DFT results

Calculations on rocksalt lead(II) telluride with DFT-PBE yield an atomic volume of 35 Å³/atom. When PbTe (Fm-3m) is measured, the volume is 33.36 Å³/atom (120 K, diffraction).

Calculations on YInO3 (space group R32) with DFT (LDA) yield a lowest zone-centre optic mode frequency (negative when imaginary) of 140.3 1/cm.

With DFT-PBEsol, we obtain for tetragonal CrPO₅ (space group P4/n, no. 85) a largest atomic spin magnetic moment of 0.993 μB.

With DFT-PBEsol, we obtain for monoclinic HfTi₂NbN₄ (space group P2/m, no. 10) a ΔEf of -1.8 eV per atom.

With AM05, we obtain for hexagonal indium(III) phosphide (InP) (space group P6₃mc, no. 186) (using the InAs cell parameters) a lowest zone-centre optic mode frequency (negative when imaginary) of 58.30 1/cm.

Calculations on rhombohedral ordered In₀.₅GaAl₀.₅O₃ (space group R3, no. 146) with DFT-PBE (remark: doubtful) yield a directional harmonic mean hole mass ⟨1/mh*⟩⁻¹ of 1.480 m_e.

Calculations on rhombohedral LiPTe₂ (space group R3m, no. 160) with PET-MAD-S 1.6 (machine-learned potential) (remark: without LO-TO splitting) yield a highest-frequency Γ mode without LO–TO splitting of 342 1/cm.

With DFT-PBE, we obtain for orthorhombic Hf₂ZrNb₂N₅ (space group Immm, no. 71) (biaxially strained by +2.25% in the (001) plane) a computed band-gap energy of 0.0 eV.

With DFT-PBEsol, we obtain for Sr2HfSnO6 (space group P4/m) a directional harmonic mean hole mass ⟨1/mh*⟩⁻¹ of 1.136 m_e.

Calculations on monoclinic ordered CdS₀.₅Te₀.₅ (space group Cm, no. 8) with PW91 yield an average electron effective mass of 0.07 m_e.

Calculations on rhombohedral TaGe₂Sb (space group R3m, no. 160) with DFT-PBEsol yield a density ρ of 9.224 g/cm^3, a mean nearest-neighbor separation of 2.635 Å, a unit-cell edge length a of 3.672 Å, a c-axis lattice parameter of 20.72 Å and an average of the 7 shortest interatomic distances from the Ta site of 2.760 Å.

With HSE06@PBE, we obtain for wurtzite magnesium telluride (biaxially strained by -1.5% in the (0001) plane) a computed band-gap energy of 3.3 eV. When unstrained MgTe (β, wurtzite, P63mc) is measured, the band gap is 3.49 eV (direct).

Calculations on tetragonal TiCo₂Al (space group P4/mmm, no. 123) (+3% biaxial strain in (110), no Poisson relaxation) with DFT-PBE yield a total magnetic moment per atom of 0.2 μB/atom. In the lab, unstrained TiCo2Al (L2_1, Fm-3m) shows a saturation moment per atom of 0.175 μB.

With GFN1-xTB (tight binding), we obtain for a 2D slab of zirconium(IV) sulfide (ZrS₂) (-1% in-plane biaxial strain) an energy relative to the unstrained structure of 1.710 meV per atom and an average in-plane stress σ2D (+ tensile, − compressive) of -0.676 N/m.

Calculations on monoclinic InYAlN₃ (space group P2₁, no. 4) with RPBE yield an average electron effective mass of 0.39 m_e.

With DFT-PBEsol, we obtain for gamma-TiCu (space group P4/nmm) an electronic density of states near the Fermi level (within about 0.2 eV) of 0.598 states/eV per atom, a ⟨vF⟩ of 3.828 10⁵ m/s and a melting point of 1183 K. When TiCu (P4/nmm) is measured, the melting point is 1244 K (differential scanning calorimetry).

With DFT-HSE06, we obtain for ZrSiC2 (space group P3m1) a computed band-gap energy of 0.5 eV.

With PET-OMat-S+D3(BJ) (machine-learned potential), we obtain for orthorhombic bismuth selenide bromide (BiSeBr) (space group Pnma, no. 62) (uniaxial strain ε = -0.8% along [100]) an atomic volume of 29 Å³/atom.

Calculations on hexagonal SnSSe (space group P6₃mc, no. 186) (using the WSSe cell parameters) with DFT-HSE06 yield a computed band-gap energy of 0.0 eV. As measured, SnSSe (alloy, P-3m1) has a band gap of 1.59 eV (nanostructure, diffuse reflectance).

Calculations on spinel ferrous orthotitanate (space group Fd3̄m, no. 227) with DFT-PBEsol yield a total magnetic moment per atom of 1.1 μB/atom. Experiment gives it a saturation moment per atom of 0.0514 μB (spinel).

With DFT-PBE, we obtain for orthorhombic cobalt monosilicide (CoSi) (space group Pnma, no. 62) a density ρ of 6.201 g/cm^3, a mean nearest-neighbor separation of 2.281 Å, a unit-cell edge length a of 5.332 Å, a b of 2.914 Å, a c-axis lattice parameter of 5.999 Å and an average of the 10 shortest interatomic distances from the Co site of 2.501 Å. Measurements on CoSi (P213) find a density of 6.56 g/cm³ (300 K).

Calculations on indium(III) nitride (InN) (biaxially strained by +1.2% in the (0001) plane) with GFN1-xTB (tight binding) yield an atomic volume of 18 Å³/atom. As measured, unstrained InN (P63mc) has a volume of 15.39 Å³/atom (diffraction).

Calculations on orthorhombic Co₃NiSi₈ (space group Pmmm, no. 47) (uniaxial strain ε = +1% along [001]) with PW91 yield a computed band-gap energy of 0.0 eV.

With SevenNet-0 (machine-learned potential), we obtain for Hf2Nb2CrN5 (space group R3m) an atomic volume of 11 Å³/atom.